Simulation summary

Crystal & Space group & Case & Theory & Average volume per atom [A^3/atom] & measured \\
\hline
monoclinic Al$_{7}$GaN$_{4}$P$_{4}$ & Pm, monoclinic & - & PBEsol & 14.9 & - \\
orthorhombic ordered Ta$_{0.25}$Nb$_{0.75}$N & Pmm2, orthorhombic & (001) in-plane biaxial strain of -1% & PET-OMAD-S (machine-learned potential) & 10.3 & - \\
cubic Ti$_{5}$SiN$_{8}$ & F$\bar{4}$3m, cubic & (001) in-plane biaxial strain of +1% & GFN1-xTB (tight binding) & 9.3 & - \\
orthorhombic Cd$_{2}$CuO$_{3}$ & Immm, orthorhombic & (100) in-plane biaxial strain of -0.5% & PET-OMAD-S (machine-learned potential) & 11.9 & - \\
orthorhombic W$_{2}$C & Pbcn, orthorhombic & uniaxially strained by +1.6% along [001] & PET-OMat-S (machine-learned potential) & 12.7 & - \\
NaLiTaNbO6 & R3 & - & PBEsol & 11.3 & - \\
hexagonal B$_{2}$NAs & P$\bar{6}$m2, hexagonal & - & r2SCAN+rVV10 & 13.5 & - \\
tetragonal YNi$_{2}$B$_{2}$C & I4/mmm, tetragonal & (110) in-plane biaxial strain of -1.5% & PBE & 10.7 & - \\
beta-tridymite SiO$_{2}$ & P6$_{3}$/mmc, hexagonal & uniaxially strained by +2.4% along [11$\bar{2}$0] & r2SCAN & 17.0 & unstrained SiO2 (P63/mmc): volume = 15.23 Å³/atom (diffraction) \\
marcasite FeTe$_{2}$ & Pnnm, orthorhombic & - & r2SCAN+SOC & 21.2 & volume = 21.44 Å³/atom (diffraction) \\
tetragonal RuCoNi$_{2}$Si$_{8}$ & P4/mmm, tetragonal & - & PET-OMat-S (machine-learned potential) & 13.7 & - \\
rhombohedral LiAgH$_{2}$ & R$\bar{3}$m, rhombohedral & - & PBE+D3 & 10.3 & - \\
LiTi3S6 & P-3m1 & - & PBE+D3(BJ) & 16.8 & - \\
rhombohedral CoAgCu$_{2}$ & R$\bar{3}$m, rhombohedral & - & PBEsol & 12.6 & - \\
AgSe3 & P4/mmm & - & r2SCAN & 23.1 & - \\
orthorhombic TaSiCSn & Pmm2, orthorhombic & - & PBEsol & 16.5 & - \\
AuCuSn2 & Imm2 & +1.5% biaxial strain in the (100) plane & PET-MAD-S 1.6 (machine-learned potential) & 21.1 & - \\
rhombohedral GaAlAsSb & R3m, rhombohedral & - & PET-MAD-S 1.6 (machine-learned potential) & 25.8 & - \\
rhombohedral ordered Ta$_{0.2}$Nb$_{0.8}$P & R$\bar{3}$m, rhombohedral & - & PET-OMAD-S (machine-learned potential) & 16.0 & - \\
cubic FeNi$_{2}$Cd$_{3}$ & Fd$\bar{3}$m, cubic & - & PBE & 15.9 & - \\
Li3Al2Bi2 & C2/m & -1.6% biaxial strain in the (100) plane & PBEsol & 22.5 & - \\
L12 Fe$_{3}$Pt & Pm$\bar{3}$m, cubic & (001) in-plane biaxial strain of +1.2% & MEAM (force field) & 12.7 & unstrained Fe3Pt (Pm-3m): volume = 12.97 Å³/atom (diffraction) \\
rhombohedral Ba$_{2}$MgB$_{6}$O$_{12}$ & R$\bar{3}$, rhombohedral & - & MACE-MPA-0 (machine-learned potential) & 12.1 & volume = 11.57 Å³/atom (293 K, diffraction) \\
tetragonal Fe$_{3}$PtPd & P4mm, tetragonal & - & PBEsol & 12.9 & - \\
monoclinic Ru$_{2}$Rh & C2/c, monoclinic & - & PET-MAD-S 1.6 (machine-learned potential) & 13.6 & - \\
tetragonal Co$_{3}$Ni$_{4}$Cu & P4mm, tetragonal & uniaxially strained by -1% along [100] & PBE & 11.0 & - \\
tetragonal ordered ZnS$_{0.6}$Se$_{0.4}$ & I$\bar{4}$m2, tetragonal & - & AM05 & 20.6 & - \\
orthorhombic PtPdSi$_{2}$ & Pmc2$_{1}$, orthorhombic & (001) in-plane biaxial strain of -3% & SevenNet-0 (machine-learned potential) & 15.1 & - \\
hexagonal In$_{2}$GaAlS$_{6}$ & P$\bar{6}$m2, hexagonal & at p = 1 GPa & PBE & 21.2 & - \\
tetragonal PdPb$_{2}$ & I4/mcm, tetragonal & (001) in-plane biaxial strain of +1% & optB86b-vdW & 23.7 & unstrained PdPb2 (I4/mcm): volume = 22.95 Å³/atom (diffraction) \\
Ba2YPaO6 & Fm-3m & - & PET-MAD-S 1.6 (machine-learned potential) & 17.0 & - \\
Mn3CuZn4 & Cmmm & - & PET-OMat-S (machine-learned potential) & 13.5 & - \\